formula & symmetry & case & theory & volume [Å³/atom] & experiment \\
\hline
Li6CSe & P-6m2 & - & SevenNet-l3i5 (machine-learned potential) & 14.0 & - \\
K$_2$ZrMoS$_6$ & P4/mmm, tetragonal & at 6 GPa & PBE & 22.1 & - \\
21R-SiC & - & +1.5% uniaxial strain along [0001] & PET-MAD-S 1.6+D3(BJ) (machine-learned potential) & 10.4 & unstrained SiC (P3m1): volume 10.33 Å³/atom (diffraction) \\
ordered InP$_{0.8}$As$_{0.2}$ & R3m, rhombohedral & -1.5% biaxial strain in the (0001) plane & PBE+D3 & 26.2 & - \\
Ge2HfSnO6 & I4mm & at 6 GPa & PET-MAD-S 1.6 (machine-learned potential) & 13.0 & - \\
hcp Ru & P63/mmc & - & PET-OMAD-S (machine-learned potential) & 13.3 & volume 13.57 Å³/atom (diffraction) \\
Cu$_3$In$_2$AlO$_6$ & C2/m, monoclinic & - & optB88-vdW & 13.0 & - \\
CuSn$_4$ & Ccce, orthorhombic & +1.5% biaxial strain in the (010) plane & r2SCAN & 24.5 & - \\
CoCu$_3$ & Cmmm, orthorhombic & - & PET-OMat-S (machine-learned potential) & 11.5 & - \\
Ti$_2$CrN$_3$ & P-3m1, trigonal & +1.5% uniaxial strain along [0001] & PBE & 9.4 & - \\
Na$_4$FeO$_3$ & Cc, monoclinic & - & r2SCAN & 14.6 & volume 14.99 Å³/atom (diffraction) \\
HfMoN$_2$ & Pnnm, orthorhombic & - & PET-OMAD-S (machine-learned potential) & 10.8 & - \\
AgAlTe$_2$ & I-42d, tetragonal & +0.8% biaxial strain in the (001) plane & PBE & 31.6 & unstrained AgAlTe2 (I-42d): volume 29.31 Å³/atom (diffraction) \\
cubic perovskite cesium cadmium fluoride & - & - & SevenNet-0 (machine-learned potential) & 19.1 & - \\
ZrCuPb & P6$_3$/mmc, hexagonal & +1.2% biaxial strain in the (0001) plane & PW91 & 20.3 & - \\
Nb$_2$W$_2$Se$_7$Te & P3m1, trigonal & - & PBE+D3(BJ) & 21.0 & - \\